Simulation summary

Task: estimate the PET-OMat-S (machine-learned potential) result for Mg4SnSe2Te3 (space group R3m) (+1% (0001) biaxial strain).
Answer: volume 25.8 Å³ per atom

Q: What does r2SCAN+SOC give for γ′-Co4N?
A: The density of states within about 0.2 eV of the Fermi level is 0.994 states/eV per atom, the largest spin moment on one atom is 2.083 μB and the largest orbital moment on one atom, in size is 0.078 μB.
In experiments on Co4N (Pm-3m), the ordered moment is 1.43 μB (film, for Co, 300 K, XMCD).

Q: What does PBEsol give for Zr4ZnAg3In4 intermetallic (space group Imm2)?
A: The formation energy is -0.26 eV per atom.

Q: What does MACE-MPA-0 (machine-learned potential) give for Sc2S (space group P63mc)?
A: The lowest optical phonon at the zone centre (negative if imaginary) is 61.98 cm⁻¹.

Q: What does r2SCAN give for the beryllium zinc telluride BeZnTe2 (space group P-4m2) (uniaxial [110] strain of +1.6%, laterally clamped)?
A: The theoretical smallest direct gap is 2.435 eV.

Q: What does r2SCAN give for the barium strontium cadmium antimonide Ba3SrCd2Sb4 (space group Cm)?
A: The hole mass (harmonic mean over directions) is 0.261 m_e, the highest zone-centre vibration of the computed cell is 139.7 cm⁻¹ and the energy of mixing from Ba2CdSb2 and Sr2CdSb2 in the Cmc21 structure is -8.867 meV/atom.

Q: What does GAM give for the potassium aluminum sulfide KAlS2 (space group P-4m2) (remark: doubtful)?
A: The hole mass (harmonic mean over directions) is 1.823 m_e.

Task: estimate the r2SCAN result for delta-AuSn (space group P6_3/mmc) (+3% uniaxial deformation along [1-100]).
Answer: volume 23.1 Å³ per atom
As measured, unstrained AuSn (P63/mmc) has a volume of 22.35 Å³/atom (diffraction).

Q: What does v2-sregTM give for the niobium vanadium sulfide NbV2S6 (space group R-3)?
A: The density of states within about 0.2 eV of the Fermi level is 0.589 states/eV per atom, the spin polarisation near the Fermi level is 45.63 % and the largest spin moment on one atom is 1.078 μB.

Task: estimate the DD-r2SCANH result for the radium titanium oxide RaTiO3 (space group Pm-3m).
Answer: theoretical band gap 3.28 eV

Q: What does OFR2 give for CaY3 (space group P-6m2)?
A: The formation energy is 0.05 eV per atom.

Task: estimate the r2SCAN result for GaAlBSb3 (space group Imm2).
Answer: volume 25.3 Å³ per atom

Task: estimate the SCAN+rVV10 result for the barium niobium tin oxide Ba2NbSnO6 (space group Fm-3m).
Answer: formation energy -2.83 eV per atom

Task: estimate the OFR2 result for the zinc mercury telluride ZnHgTe2 (space group Pmn2_1) (at 1 GPa).
Answer: theoretical smallest direct gap 0.360 eV

Task: estimate the SevenNet-0 (machine-learned potential) result for the potassium titanium ruthenium oxide K2TiRuO6 (space group Fm-3m).
Answer: lowest optical phonon at the zone centre (negative if imaginary) -228.7 cm⁻¹

Q: What does HSEsol give for Sc2TeSe (space group P-6m2) (+4.5% uniaxial deformation along [0001])?
A: The density of states within about 0.2 eV of the Fermi level is 0.598 states/eV per atom and the mean Fermi velocity is 3.554 10⁵ m/s.

Task: estimate the PBEsol result for the calcium tungsten oxide CaWO4 (space group P2/c) ((100) plane strained biaxially by +1.6%, remaining dimensions unchanged).
Answer: lowest optical phonon at the zone centre (negative if imaginary) 67.59 cm⁻¹, mean electronic relative permittivity 4.168 and long-wavelength refractive index (mean over directions) 2.042
As measured, unstrained CaWO4 (I41/a) has a refractive index of 1.92 (at 430 nm). As measured, unstrained CaWO4 (scheelite, I41/a) has an electronic permittivity of 3.75 (along c).

Q: What does HSE06 give for InGaPSb (space group Pmm2)?
A: The lattice constant a is 4.227 Å, the lattice constant b is 4.251 Å, the lattice constant c is 12.07 Å, the density is 5.165 g/cm³, the mean distance to the nearest neighbour is 2.568 Å and the shortest distance from Sb to its first shell of neighbours is 2.627 Å.

Q: What does SevenNet-l3i5 (machine-learned potential) give for the barium chromium nickel arsenide BaCrNiAs2 (space group I-4m2) (at 12 GPa) (remark: doubtful: it relaxed to a cell whose proportions differ from the given one's by over 8%)?
A: The lowest optical phonon at the zone centre (negative if imaginary) is 99.55 cm⁻¹.

Task: estimate the HSE06 result for La4SnSeS2 (space group I-4m2).
Answer: longitudinal speed of sound in a polycrystal 4.512 km/s, transverse speed of sound in a polycrystal 2.568 km/s and elastic Debye temperature 277.9 K

Q: What does PBEsol give for MgAgInGa intermetallic (space group Cm)?
A: The resistivity at 300 K is 12.8 μΩ cm.

Task: estimate the r2SCAN result for CoPt5Fe2 (space group I4/mmm).
Answer: volume 14.2 Å³ per atom

Q: What does r2SCAN give for Au3NbSe3Te (space group R3m)?
A: The static dielectric constant is 8.9.

Task: estimate the PBEsol result for the yttrium scandium gallium nitride Y2ScGaN4 (space group R3m).
Answer: theoretical band gap 0.50 eV